Within MACE-MPA-0 (machine-learned potential), B5N2P2As in Imm2, No. 44 (remark: doubtful: it relaxed to a cell whose proportions differ from the given one's by over 8%) is found to have an elastic Debye temperature θD of 919.8 K.
Zr4NiGe in I422, No. 97 was studied in DFT-PBEsol, where its basal-plane ρλ equals 16.44 10⁻¹⁶ Ω m², its c-axis resistivity–mean free path product equals 12.95 10⁻¹⁶ Ω m², its ν (Hill average) equals 0.387, its vL (polycrystal) equals 4.734 km/s, its transverse sound velocity vt of the polycrystalline aggregate equals 2.035 km/s and its elastic Debye temperature θD equals 258.3 K.
Within PET-OMat-S (machine-learned potential), TiRuV2N4 in P3m1 is found to have a mean atomic volume of 10.7 Å3/atom.
Sr2Mg2Ag4Al3In in Cm, No. 8 was studied in DFT (r2SCAN), where its mean separation ⟨d⟩ between indium and its 10 closest neighbors equals 3.103 Å and its mean separation ⟨d⟩ between aluminum and its 10 closest neighbors equals 3.029 Å.
Within DFT (r2SCAN), Li4Se3S in P3m1, No. 156 is found to have a CBM effective mass of 0.35 m0.
rock-salt InN in Fm-3m (-2.4% biaxial strain in the (110) plane) was studied in PET-OMAD-S (machine-learned potential), where its mean atomic volume equals 12.2 Å3/atom. In experiments on unstrained InN (P63mc), the volume is 15.39 Å³/atom (diffraction).
Heusler TaCo2Ga ((001) plane strained biaxially by -1.2%) was studied in DFT (LDA), where its density of states N(E) averaged over approximately EF ± 0.2 eV equals 0.884 states/eV per atom, its mean Fermi speed equals 2.175 10⁵ m/s, its spin polarization near the Fermi level equals -8.28 % and its maximum local spin moment equals 0.675 μ_B.
InAl3As4 in Pmm2, No. 25 was studied in rev-vdW-DF2, where its calculated minimum direct band gap equals 1.044 eV.
RbK4CuO2Se in P4/mmm, No. 123 was studied in DFT (r2SCAN), where its mean atomic volume equals 27.9 Å3/atom.
Within hybrid DFT (HSE06), AuSn2Sb in C2/m, No. 12 is found to have a mean atomic volume of 25.7 Å3/atom.
MgAl2SnO6 in R3, No. 146 ((0001) plane strained biaxially by +1.5%, remaining dimensions unchanged) was studied in DFT-PBEsol (remark: without LO-TO splitting), where its highest Γ-point phonon frequency equals 660 cm^-1.
Cs2Li4Br5Cl in I-42m, No. 121 was studied in DFT (r2SCAN), where its min. optical phonon freq. at Γ (imag. as negative) equals 47.27 cm^-1, its ε∞ (isotropic average) equals 2.738, its n∞ (orientational average) equals 1.655 and its double refraction (ne − no) equals -0.003.
Cd5SSeTe3 in R3m, No. 160 (-1.6% axial strain in the [0001] direction) was studied in PET-OMAD-S (machine-learned potential), where its E(ε) − E(0) equals 1.338 meV/atom and its σ_uniaxial (tensile > 0) equals -0.852 GPa.
Bi2TeSe2 in C2/m was studied in r2SCAN+D3(BJ), where its maximum zone-centre vibrational frequency of the computational cell equals 171.2 cm^-1 and its ΔH_mix relative to Bi2Te3 (R-3m) and Bi2Se3 (R-3m) equals -6.542 meV/atom.
Al2In2SnO8 in C2/m, No. 12 was studied in r2SCAN0 (remark: doubtful: it includes the strain energy of another functional's geometry), where its ΔH_mix relative to In4SnO8 (C2/m) and Al4SnO8 (C2/m) equals -37.73 meV/atom.
In4GaPSb4 in R3m, No. 160 was studied in optB86b-vdW (remark: doubtful: it includes the strain energy of another functional's geometry), where its formation energy from the elements equals -0.06 eV/atom.
ZrAs2O6F2 in P-3m1, No. 164 (external pressure of 6 GPa) was studied in evGW@r2SCAN, where its calculated E_gap equals 7.36 eV.
RbKZnO2 in I4mm was studied in DFT-PBEsol, where its mean atomic volume equals 21.4 Å3/atom.
MgAg3 in Pmmm, No. 47 was studied in DFT (r2SCAN), where its a-axis lattice constant equals 3.090 Å, its unit cell dimension b equals 3.899 Å, its c equals 5.846 Å, its density ρ equals 8.204 g/cc and its avg. NN distance rNN equals 2.885 Å.
Within DFT-PBEsol, NiB4 in R-3m, No. 166 is found to have a min. optical phonon freq. at Γ (imag. as negative) of 291.1 cm^-1.
RhCu5 in P4/mmm, No. 123 was studied in AM05 (remark: doubtful: it includes the strain energy of another functional's geometry), where its formation energy from the elements equals 0.05 eV/atom.
Within PET-OMat-S (machine-learned potential), Nb3IrPt2 in P4/mmm, No. 123 is found to have a formation energy from the elements of -0.60 eV/atom.
Within PET-OMat-S (machine-learned potential), MgCd3SSe3 in R3m, No. 160 ((0001) plane strained biaxially by +2%, remaining dimensions unchanged) is found to have a min. optical phonon freq. at Γ (imag. as negative) of 31.46 cm^-1.
Within DFT-PBEsol, InGa2AlO6 in P1, No. 1 is found to have a CBM effective mass of 0.24 m0.
TaV3Ge2C2 in P3m1, No. 156 was studied in hybrid DFT (HSE06), where its density of states N(E) averaged over approximately EF ± 0.2 eV equals 0.326 states/eV per atom.
LiCd2GaTe4 in I-42m, No. 121 (external pressure of 1.5 GPa) was studied in AM05, where its mean atomic volume equals 30.8 Å3/atom.
BaPtZn2Ge in I4mm, No. 107 was studied in PET-OMat-S (machine-learned potential), where its mean atomic volume equals 22.0 Å3/atom.
Ga3AlBP5 in R3m, No. 160 (-2.25% [11-20] uniaxial strain, lateral dimensions fixed) was studied in AM05, where its calculated E_gap equals 0.75 eV.
LiSiNO in R3m was studied in DFT-PBEsol, where its calculated E_gap equals 4.03 eV.
Within hybrid DFT (HSE06), LiVSeS2 in Cm, No. 8 is found to have a mean atomic volume of 23.7 Å3/atom.
Within AM05, Mg2ZrTiO6 in C2/m, No. 12 (remark: doubtful) is found to have a CBM effective mass of 0.90 m0.
Zn2HgSeTe2 in Cm, No. 8 was studied in r2SCAN+rVV10 (remark: doubtful: it includes the strain energy of another functional's geometry), where its formation energy from the elements equals -0.46 eV/atom.